First-principles data

[r2SCAN+U] CoVO4 in P2/c: mass per unit volume = 5.33 g/cc, energy above the lowest-energy combination of other phases = 72 meV/atom
[r2SCAN+rVV10] Na2LuScO4 in C2/m: magnetic moment = 0.00 μB/atom
[optB88-vdW] LiAgVO3(OH) in P21: mass per unit volume = 3.80 g/cc, energy above the lowest-energy combination of other phases = 45 meV/atom
[an optimally tuned hybrid (PBE-based)] Hg3Sb4Te4F28 in P-1: short-range HFX fraction αSR (tuned) = 31.0 %, spread of the Wannier function used for tuning = 4.02 Å²
[PBEsol] Hf2Ni2Sn in P4_2/mnm: mass per unit volume = 12.06 g/cc, energy above the lowest-energy combination of other phases = 2 meV/atom, total DOS at the Fermi energy = 0.47 per eV per atom
[r2SCAN+rVV10] Al2Te3 in Cc, (111) surface (remark: may be polar): surface formation energy = 0.52 J m⁻²
[r²SCAN] Ca6Cd2As2S5 in Cmmm: modulus of rigidity (G) = 31 GPa, modulus of elasticity = 77 GPa
[r²SCAN] CaMg2Be2Mo2N6 in P-3m1: mass per unit volume = 5.24 g/cc, energy above the lowest-energy combination of other phases = 26 meV/atom, cohesive energy Ec = 5.20 eV per atom
[r2SCAN+D4] Lu2S3 in R-3m: modulus of rigidity (G) = 19 GPa, modulus of elasticity = 48 GPa
[r²SCAN] AcAl2 in Fd-3m, (331) surface: surface formation energy = 0.94 J m⁻²
[DD-RSH-CAM] BaB2O4 in Aea2: computed electronic band gap from the dielectric-dependent range-separated hybrid DD-RSH-CAM = 9.02 eV [measured: BaB2O4 (β, R3c): band gap = 6.24 eV (single crystal, 298 K, indirect, optical absorption edge)]
[r²SCAN] ZrIrBe(10-11) surface in P-62m: surface formation energy = 2.36 J m⁻²
[r²SCAN] LuMgScTiO6 in R-3: mass per unit volume = 5.70 g/cc, energy above the lowest-energy combination of other phases = 83 meV/atom, cohesive energy Ec = 6.65 eV per atom
[HSE06] SrAgVO4 in P21/c: computed min. direct gap = 4.28 eV, computed electronic band gap Eg with SOC included = 4.09 eV
[r²SCAN] MoN2 in P-6m2: mass per unit volume = 7.26 g/cc, cohesive energy Ec = 5.47 eV per atom
[PBEsol] scheelite-type YVO4 in I41/a: B0 = 154 GPa [measured: bulk modulus = 138 GPa (powder, high-pressure XRD)]